At the DFT (r2SCAN) level, U₂TiC₂ (Cmce) shows a volume of 13.7 Å³/atom. At the DFT (r2SCAN) level, MoCo₃Ni₃ (Pmmn) shows a volume of 11.6 Å³/atom. According to r²SCAN+rVV10, LiGdHfO4 (Pnnm) has a volume of 12.4 Å³/atom. According to DFT (r2SCAN), SnTcO4 (I41md) has a volume of 11.6 Å³/atom. At the r²SCAN+rVV10 level, PdCu2Sb2 (P1) shows a volume of 18.3 Å³/atom. According to r²SCAN+rVV10, aluminium orthophosphate (C2) has a volume of 16.1 Å³/atom. Measurements on AlPO4 (P3121) find a volume of 12.89 Å³/atom (diffraction). At the r²SCAN+rVV10 level, Fe₄VSe₅ (C2/m) shows a volume of 20.8 Å³/atom. At the r²SCAN+rVV10 level, Cs₈TeS (Fm-3m) shows a volume of 77.0 Å³/atom.